DFT results

GFN1-xTB (tight binding) gives GeSi$_{5}$C$_{6}$ (P3m1) (in the SnSi$_{5}$C$_{6}$ lattice) a harmonic mean of the directional hole effective masses of 0.945 m_e.
PET-OMat-S (machine-learned potential) predicts that Sr$_{2}$TiVO$_{6}$ (P4/mmm) (shear strain of +2.25% between the [100] and [001] directions) has an E(ε) − E(0) of 1.937 meV/atom and a shear stress σ$_{s}$ of 2.276 GPa.
DFT-PBEsol predicts that a 2D form of CrAsSe$_{4}$ (-3% in-plane biaxial strain) has a magnetization M of 0.3 μB/atom.
DFT (r2SCAN) predicts that FeCo3 (Pm-3m) has a wavenumber of the lowest-lying optical phonon at the Brillouin zone centre (negative if imaginary) of 201.0 cm⁻¹.
hybrid DFT (HSE06) predicts that a 2D form of Ga$_{2}$TeSe (remark: doubtful) has an IP of 6.0 eV.
PET-OMat-S+D3(BJ) (machine-learned potential) predicts that zinc-blende AlP (uniaxially strained by +3.6% along [110], zero transverse strain) (remark: without LO-TO splitting) has a maximum zone-center phonon frequency (no LO-TO splitting) of 430 cm⁻¹. In the lab, unstrained AlP (F-43m) shows a zone-centre TO phonon of 54.6 meV (300 K).
PET-OMat-S (machine-learned potential) predicts that W3VGeSi7 (Cm) has a bulk modulus of 196 GPa.
hybrid DFT (HSE06) gives CsCu2Cl3 (Cmcm) a calculated bandgap energy of 3.8 eV. Measurements on CsCu2Cl3 (Cmcm) find an optical gap of 4.33 eV (film, 90 K, optical absorption).